CuZnSr3O5 in Imm2 by r2SCAN-L → average DOS within approximately ±0.4 eV of the Fermi level 0.076 states/eV per atom
Ga2Ag3 in P-3m1 by MS-B86bl → formation energy from the elements 0.0 eV/atom
antiperovskite SnCa3O by r2SCAN → V/N 22 Å³/atom; vs expt.: volume 22.59 Å³/atom (diffraction)
HfCdO3 in R-3 by r2SCAN → min. optical phonon freq. at Γ (imag. as negative) 105.9 1/cm, mean clamped-ion dielectric constant 4.290, n_avg (long-wavelength limit, mean over directions) 2.071, signed birefringence (n_ε − n_ω) -0.082
InAl4NAs4 in Imm2 by HSE06 → calculated E_g 1.0 eV
Sn4SSeTe2 in R3m by r2SCAN → formation energy from the elements -0.3 eV/atom
Zn2SnCdTe4 in C2/m, +3% (010) biaxial strain by PBEsol → min. optical phonon freq. at Γ (imag. as negative) -39.78 1/cm
AlCoMnTa in F-43m by PET-OMat-S+D3(BJ) (machine-learned potential) (remark: without LO-TO splitting) → highest phonon wavenumber at q = 0 (without LO–TO splitting) 345 1/cm